Calculated properties

Within r²SCAN+U, the random-alloy phase of BaMo0.75Sn0.25O3 (P4/mmm) is found to have a volume per atom of 13.8 Å³ per atom. Within DFT (r2SCAN), Cr2ZrTaO8 (Cmmm) is found to have a volume per atom of 11.0 Å³ per atom. wilkmanite (Ni3Se4) (C2/m) was studied in DFT (r2SCAN), where its volume per atom equals 17.0 Å³ per atom. Experiment gives it a volume of 16.79 Å³/atom (diffraction). As4 In2 Mg1 Sn1 (I-42m) was studied in r²SCAN+rVV10, where its volume per atom equals 27.7 Å³ per atom. The random-alloy phase of Mo0.256W0.744S2 (R3m) was studied in r²SCAN+rVV10, where its volume per atom equals 18.1 Å³ per atom. Ag2 Ge1 Hg1 S3 Se1 (Cm) was studied in DFT (r2SCAN), where its volume per atom equals 23.9 Å³ per atom. Ge1 Ni1 Ti1 (Pnma) was studied in DFT (r2SCAN), where its volume per atom equals 13.7 Å³ per atom. Within DFT (r2SCAN), Al5 C3 N1 (P63/mmc) is found to have a volume per atom of 11.1 Å³ per atom. As measured, Al5 C3 N1 (P63mc) has a volume of 11.22 Å³/atom (diffraction).